Computed values

| compound | symmetry | system | expt. | method | remark | result |
|---|---|---|---|---|---|---|
| C1 N2 Zn1 | R3̄m, #166 | - | - | GGA-PBEsol | - | mean electronic relative permittivity 4.975; onset of strong absorption (10 per μm) 3.916 eV; reflectance at 589 nm 18.01 %; refractive index at 589 nm 2.474; extinction coefficient at 589 nm 0.000; refractive index at 193 nm 1.919 |
| nickel platinum oxide NiPtO₄ | P3̄m1, #164 | 1 + 1 superlattice | - | LDA+U | doubtful | mean electronic relative permittivity 13.34; long-wavelength refractive index (mean over directions) 3.653 |
| potassium silver bromide KAgBr₂ | P4/mmm, #123 | 1 + 1 superlattice | - | GGA-PBEsol | - | mean electronic relative permittivity 4.398; long-wavelength refractive index (mean over directions) 2.097 |
| Ca2 O6 Si1 Zr1 | P4/mmm, #123 | 1 + 1 superlattice | - | r²SCAN | - | mean electronic relative permittivity 3.952; long-wavelength refractive index (mean over directions) 1.988; birefringence (extraordinary less ordinary index) -0.067 |
| copper aluminum gallium oxide Cu₂AlGaO₄ | P2/c, #13 | 2 + 2 superlattice | - | GGA-PBEsol | - | mean electronic relative permittivity 5.881; long-wavelength refractive index (mean over directions) 2.425 |
| rock-salt KBr | - | - | electronic permittivity 2.44, refractive index 1.56 (at 632 nm) | r2SCAN+D4 | - | mean electronic relative permittivity 2.459; long-wavelength refractive index (mean over directions) 1.568; birefringence (extraordinary less ordinary index) 0.000 |
| silver aluminum gallium oxide Ag₂AlGaO₄ | R3̄m, #166 | 1 + 1 superlattice | - | r2SCAN+D3(BJ) | - | mean electronic relative permittivity 5.450; long-wavelength refractive index (mean over directions) 2.334 |
| Ba2 Br1 Cl1 H2 O2 | P3m1, #156 | 1 + 1 superlattice | - | GGA-PBEsol | - | mean electronic relative permittivity 3.007; long-wavelength refractive index (mean over directions) 1.734; birefringence (extraordinary less ordinary index) -0.012 |
| CaMgSn2O6 | C2/m | 2 + 2 superlattice | - | GGA-PBEsol | - | mean electronic relative permittivity 4.329; long-wavelength refractive index (mean over directions) 2.080 |
| Ag1 C4 Cu1 N6 | Amm2, #38 | 2 + 2 superlattice | - | EV93 | - | mean electronic relative permittivity 3.505; long-wavelength refractive index (mean over directions) 1.872 |
| Sr4AgAuO4F2 | C2/m | - | - | GGA-PBEsol | - | mean electronic relative permittivity 3.720; long-wavelength refractive index (mean over directions) 1.929 |
| potassium chloride KCl | - | - | electronic permittivity 2.1 (table mostly at 300 K), refractive index 1.49 (at 1064 nm) | AM05 | - | mean electronic relative permittivity 2.299; long-wavelength refractive index (mean over directions) 1.516; birefringence (extraordinary less ordinary index) 0.000 |
| intermetallic Be₄CoAl | F4̄3m, #216 | - | - | GGA-PBEsol | doubtful | mean electronic relative permittivity 26.52; long-wavelength refractive index (mean over directions) 5.150 |
| Li2Lu2Pd2SiGe | P3m1 | 3 + 3 superlattice | - | GGA-PBEsol | doubtful | mean electronic relative permittivity 21.03; long-wavelength refractive index (mean over directions) 4.586 |
| rubidium potassium niobium oxide RbKNb₂O₆ | Amm2, #38 | 1 + 1 superlattice | - | GGA-PBEsol | - | mean electronic relative permittivity 5.506; long-wavelength refractive index (mean over directions) 2.347 |
| magnesium zinc carbide MgZnC | P4/mmm, #123 | 2 + 2 superlattice | - | GGA-PBEsol | doubtful | mean electronic relative permittivity 11.82; long-wavelength refractive index (mean over directions) 3.437 |
| Ca1 Cs1 Mg1 Rb1 Sb2 | Pmm2, #25 | 1 + 1 superlattice | - | GGA-PBEsol | doubtful | mean electronic relative permittivity 7.134; long-wavelength refractive index (mean over directions) 2.671 |
| scandium indium niobium oxide ScInNb₂O₈ | P2₁, #4 | 2 + 2 superlattice | - | GGA-PBEsol | - | mean electronic relative permittivity 5.949; long-wavelength refractive index (mean over directions) 2.439 |
| rubidium zirconium iodide Rb₂ZrI₆ | Fm3̄m, #225 | - | - | AK13 | - | mean electronic relative permittivity 3.308; long-wavelength refractive index (mean over directions) 1.819; birefringence (extraordinary less ordinary index) 0.000 |
| intermetallic HfAuIn | F4̄3m, #216 | - | - | GGA-PBEsol | doubtful | mean electronic relative permittivity 21.57; long-wavelength refractive index (mean over directions) 4.645 |
| Ge1 O2 | I4₁/amd, #141 | - | Ge1 O2 (P42/mnm): electronic permittivity 4.1 (in the basal plane); Ge1 O2 (hexagonal, P3121): size of the birefringence 0.04; Ge1 O2 (quartz, P3121): refractive index 1.735 | GGA-PBEsol | - | mean electronic relative permittivity 4.038; long-wavelength refractive index (mean over directions) 2.010; birefringence (extraordinary less ordinary index) 0.014 |
| CsAlBiH | P3m1 | - | - | HLE16 | doubtful | mean electronic relative permittivity 8.482; long-wavelength refractive index (mean over directions) 2.912 |
| O3 Si1 Zn1 | R3c, #161 | - | O3 Si1 Zn1 (amorphous): refractive index 1.65 (at 589 nm) | GGA-PBEsol | - | mean electronic relative permittivity 4.026; onset of strong absorption (10 per μm) 5.396 eV; reflectance at 589 nm 11.59 %; refractive index at 589 nm 2.033; extinction coefficient at 589 nm 0.000; refractive index at 193 nm 2.400 |
| rock-salt AgBr | - | - | electronic permittivity 4.6 (from n squared), refractive index 2.253 (bromargyrite (halite type), at 589 nm) | GGA-PBEsol | - | mean electronic relative permittivity 6.502; long-wavelength refractive index (mean over directions) 2.550; birefringence (extraordinary less ordinary index) 0.000 |